{"compound": "AuAgCl₄", "space_group": "C2/c", "system": "under biaxial strain of +1% in the (001) plane", "measured": "unstrained AuAgCl4 (C2/c): volume 24.88 Å³/atom (diffraction)", "method": "r2SCAN+D3(BJ)-ATM+SOC", "atomic volume [Å^3/atom]": 24.8}
{"compound": "CuRhZrSc", "space_group": "F-43m", "system": "under biaxial strain of +1.5% in the (001) plane", "method": "r2SCAN", "density ρ [g cm⁻³]": 7.223, "mean distance to the closest neighbouring atom [Å]": 2.828, "shortest Cu–X distance (X in the first shell) [Å]": 2.828, "longest Cu bond length in the first coordination shell [Å]": 2.828, "lattice strain Δd/d0 of the (001) planes [%]": -1.782}
{"compound": "HfCuSi2", "space_group": "P4/nmm", "system": "+2.4% biaxial strain in the (001) plane", "method": "LDA", "computed bandgap [eV]": 0.00}
{"compound": "ZnMg₂As₂", "space_group": "P3m1", "system": "-2.25% biaxial strain parallel to (0001), zero out-of-plane strain", "method": "PBEsol", "computed lowest direct band-gap energy E_dir [eV]": 0.907}
{"compound": "MnCo2Sn3", "space_group": "Cmmm", "system": "+2% biaxial strain in the (100) plane, other dimensions held", "method": "PET-OMat-S (machine-learned potential)", "remark": "without LO-TO splitting", "highest-frequency Γ mode without LO–TO splitting [cm^-1]": 226}
{"compound": "ordered Ta₂Ge₀.₅Si₀.₅", "space_group": "I422", "system": "constrained to the Hf₄GeSi lattice", "method": "r2SCAN", "electrical resistivity at 300 K [micro-ohm cm]": 71.7}
{"compound": "Zr₂NbCN₂", "space_group": "Imm2", "system": "constrained to the HfZr₂CN₂ lattice", "method": "PBEsol", "electronic density of states near the Fermi level (within about 0.2 eV) [states/eV per atom]": 0.338, "polarization-averaged intraband plasma energy [eV]": 6.444, "directionally averaged resistivity–mean free path product [10⁻¹⁶ Ω m²]": 9.043}
{"compound": "Sn₄HfS₃Se₇", "space_group": "P3m1", "method": "HSE06+D3(BJ)", "computed lowest direct band-gap energy E_dir [eV]": 1.514}
{"compound": "wurtz-kesterite ZnCu₂SiS₄", "measured": "ZnCu2SiS4 (α, orthorhombic): band gap 3.04 eV", "method": "HSE12s", "computed bandgap [eV]": 3.36}
{"compound": "ordered NbW₀.₅Mo₀.₅", "space_group": "P4mm", "method": "r2SCAN", "electrical resistivity at 300 K [micro-ohm cm]": 5.0}
{"compound": "BaCdOSe", "space_group": "P63mc", "method": "r2SCAN", "εs": 11.1}
{"compound": "GaAu₂Ti₃", "space_group": "P4/mmm", "method": "SG4", "electronic density of states near the Fermi level (within about 0.2 eV) [states/eV per atom]": 1.036}
{"compound": "Al₂TlCo₃", "space_group": "P4/mmm", "method": "SCAN", "computed bandgap [eV]": 0.00}
{"compound": "ZnCuAgSiTe₂Se₂", "space_group": "P1", "method": "r2SCAN+D4", "atomic volume [Å^3/atom]": 25.0}
{"compound": "InCuCl₄", "space_group": "I-4", "method": "r2SCAN", "unit-cell edge length c [Å]": 10.84, "density ρ [g cm⁻³]": 3.285, "mean distance to the closest neighbouring atom [Å]": 2.325}
{"compound": "W3Ta2C5", "space_group": "P-6m2", "system": "on the lattice of W3Mo2C5", "method": "optB86b-vdW", "electronic density of states near the Fermi level (within about 0.2 eV) [states/eV per atom]": 0.407}
{"compound": "CaSiF6", "space_group": "Fm-3m", "method": "PBEsol", "electron effective mass [m₀]": 0.62}
{"compound": "InAgSiS₄", "space_group": "I-4", "method": "mBEEF", "hole effective mass mh* harmonically averaged over directions [m₀]": 1.171}
{"compound": "ordered Ca₂CuSb₀.₅As₀.₅Bi", "space_group": "Cm", "method": "PET-MAD-S 1.6 (machine-learned potential)", "atomic volume [Å^3/atom]": 26.5}
{"compound": "Ga₄InBP₆", "space_group": "P3m1", "method": "r2SCAN", "computed bandgap [eV]": 0.43}
{"compound": "ZrSnSe3Te", "space_group": "P3m1", "method": "r2SCAN+rVV10", "formation energy per atom [eV atom⁻¹]": -0.91}
{"compound": "Bi₂O₂S", "space_group": "Pnnm", "system": "under uniaxial strain of +1% in the [001] direction, other dimensions fixed", "method": "RS-DDH", "computed lowest direct band-gap energy E_dir [eV]": 1.931}
{"compound": "ZnCaTeO₅", "space_group": "C2/c", "method": "EV93", "computed bandgap [eV]": 2.44}
{"compound": "SnAg₂MgS₄", "space_group": "I-4", "method": "PBEsol", "remark": "doubtful", "average high-frequency dielectric constant": 7.494, "mean long-wavelength refractive index": 2.737}